Computed values

Calculations on Y₂Ge₂Te [R3̄m] with r2SCAN+rVV10 yield a volume of 24.6 Å³ per atom. Calculations on KAuBr₃ [C2/m] with r2SCAN+rVV10 yield a volume of 31.3 Å³ per atom. Calculations on CdBrF [R-3m] with r2SCAN+D4 yield a volume of 21.0 Å³ per atom. Calculations on Nb₅Bi₂ [I4/mmm] with r2SCAN yield a volume of 22.2 Å³ per atom. With r2SCAN, we obtain for CaHgGe [P6₃/mmc] a volume of 24.3 Å³ per atom. Calculations on LuHS [P6̄m2] with r2SCAN yield a volume of 14.0 Å³ per atom. With r2SCAN+rVV10, we obtain for BaSiC [P4/nmm] a volume of 26.7 Å³ per atom. Calculations on LiMnBr₄ [I4̄] with r2SCAN+U yield a volume of 31.4 Å³ per atom. Calculations on LiCaCu₄ [P6̄m2] with PBE yield a volume of 15.7 Å³ per atom. With r2SCAN+rVV10, we obtain for NaPaN₂ [R3̄m] a volume of 15.3 Å³ per atom. With r2SCAN, we obtain for Ca₂Nb₃O₆I [P3̄c1] a volume of 17.8 Å³ per atom. With r2SCAN+D4, we obtain for Y₂CI₂ [R3̄m] a volume of 27.3 Å³ per atom. Calculations on SnTaS₂ [P6₃/mmc] with r2SCAN+rVV10 yield a volume of 20.8 Å³ per atom. When SnTaS2 (P63/mmc) is measured, the volume is 20.49 Å³/atom (diffraction). Calculations on CaIrO3-type NaCoF₃ with PBEsol yield a volume of 11.3 Å³ per atom. Experiment gives NaCoF3 (Pnma) a volume of 11.83 Å³/atom (293 K, diffraction). With r2SCAN+rVV10, we obtain for KI₂O₅F [Cm] a volume of 18.4 Å³ per atom. Calculations on Na₂TiTeO₆ [R3] with r2SCAN yield a volume of 12.4 Å³ per atom.